Calculated properties

HISS predicts that CrSiTe3 (R-3) (+2.4% uniaxial strain along [1-100], other dimensions held) has a calculated band gap of 0.9 eV. Experiment gives unstrained CrSiTe3 (layered rhombohedral R-3) a band gap of 0.4 eV (single crystal, 300 K, UV-visible absorption).